InBGaAl₂As₅ (R3m, rhombohedral)
functional: DFT (PBEsol)
volume: 22.0 Å³ per atom

rock salt sodium fluoride (Fm-3m, cubic), [110] axis strained uniaxially by +2%
functional: DFT (PBE)
volume: 13.1 Å³ per atom
lab value: unstrained NaF (Fm-3m): volume = 12.44 Å³/atom (303 K, diffraction)